Compound; Space group; System; Method; Remark; Result; experimental value
Ni₈CO; P4/mmm; -; r2SCAN meta-GGA; doubtful; "DOS near EF (about ±0.4 eV) 1.001 states/eV per atom; spin polarisation in the vicinity of the Fermi level -59.59 %"; -
rutile-type PdF2; P42/mnm; -; DFT-LDA; doubtful: it includes the strain energy of another functional's geometry; enthalpy of formation -1.20 eV per atom; formation enthalpy -495 kJ/mol (at 298 K, by solution calorimetry)
TaNb₃Ge₂Se₂; C2; -; DFT (PBE); -; "density 8.907 g/cm^3; ⟨dNN⟩ 2.630 angstrom; lattice parameter a 4.938 angstrom; b-axis lattice constant 11.68 angstrom; lattice parameter c 4.938 angstrom; conventional-cell β 92.14 °"; -
TaNb₂V₃N₆; Amm2; -; DFT (PBE); doubtful: it includes the strain energy of another functional's geometry; excess enthalpy over a mechanical mixture of P-62m TaNb₅N₆ and P-62m TaV₅N₆ 11.12 meV/atom; -
Mg₆As₃P; R-3m; -; DFT (PBEsol); -; "density 2.915 g/cm^3; ⟨dNN⟩ 2.615 angstrom; lattice parameter a 8.592 angstrom; lattice parameter c 10.73 angstrom; average distance from P to its 6 nearest neighbors 2.598 angstrom; average distance from As to its 6 nearest neighbors 2.666 angstrom"; -
(100)-oriented LaCuOS surface; P4/nmm; slab thickness = 5.9 Å; DFT-LDA; -; E_vac − E_VBM 3.80 eV; -
Cu; Fm-3m; (110) surface, 8.7 Å film; SevenNet-l3i5 (machine-learned potential); -; specific surface energy 1.64 J/m2; Cu (Fm-3m): mean surface energy 1.78 J/m²
TiTaS2; Imm2; (100) surface, 4.9 Å film; DFT (PBEsol); doubtful: it includes the strain energy of another functional's geometry; specific surface energy 1.56 J/m2; -
B2AsSb; R3m; (11-20) surface, 8.9 Å film; RPBE; -; E_vac − E_VBM 4.62 eV; -
(110)-oriented chalcopyrite GaAlP₂ surface; -; slab thickness = 7.7 Å; DFT (PBEsol); -; specific surface energy 0.93 J/m2; -
(010)-oriented Ge₂Sb₂Te₅ surface; Cm; slab thickness = 9.0 Å; WC; doubtful: the cell's symmetry or starting geometry may have kept it from a lower structure; work function Φ 4.71 eV; Ge2Sb2Te5 (metastable rock salt, Fm-3m): work function 5.1 eV (film, (111) face, laser photoemission)
(010)-oriented Ti₂PtNiSi₂ surface; P2₁/m; slab thickness = 5.6 Å; DFT (PBEsol); -; DOS near EF (about ±0.2 eV) 1.001 states/eV per atom; -
(11-20)-oriented AuInSn surface; R-3m; slab thickness = 4.7 Å; DFT (PBE); -; work function Φ 4.06 eV; -
(100)-oriented FeNiB₂ surface; Pmn2₁; slab thickness = 4.6 Å; DFT (PBE); doubtful; DOS near EF (about ±0.2 eV) 0.517 states/eV per atom; -
Zn₃S₂Se; Cm; S_Se⁰, biaxial ε∥ = +1.2% in (11-20) ({110} in cubic indices), 24 atoms/cell, μi from the pure elements; DFT (PBE); -; formation energy E_f -0.22 eV; -
TiMoAl₆; C2/m; Cd_Al (next to 8 Al, 3 Mo and 1 Ti), sublattice concentration 1/18; DFT (PBEsol); -; DOS near EF (about ±0.4 eV) 0.324 states/eV per atom; -
TiGe₂; -; (001)-oriented film, thickness t ≈ 11 Å; DFT (PBEsol); -; theoretical bandgap energy 0.00 eV; -
Co₂Ni; P-3m1; -; DFT (PBEsol); -; net magnetic moment μ 1.27 Bohr magnetons per atom; -
PtSi; -; (010)-oriented film, around 7 angstroms thick, outermost platinum swapped out for titanium; DFT (PBE); -; net magnetic moment μ 0.05 Bohr magnetons per atom; -
In₃Ga₃Se₅Te; Cm; -; r²SCAN+rVV10; doubtful: it includes the strain energy of another functional's geometry; enthalpy of formation -0.60 eV per atom; -
(001)-oriented ScAlN₂ surface; I4₁/amd; slab thickness = 4.2 Å; LAK; -; theoretical bandgap energy 1.42 eV; -
TaWSe₄; P-6m2; V_Ta⁰, calculated in a cell of 24 atoms; PBE+D3(BJ); -; DOS near EF (about ±0.4 eV) 0.273 states/eV per atom; -
Na₄Au₂CSe; Amm2; Te_Se, sublattice concentration 1/4; DFT (PBEsol); -; substitution energy E_sub 0.51 eV; -
Ti2SiGe; P2/m; neutral Ti vacancy, 24-atom cell; DFT (PBE); -; DOS near EF (about ±0.4 eV) 0.702 states/eV per atom; -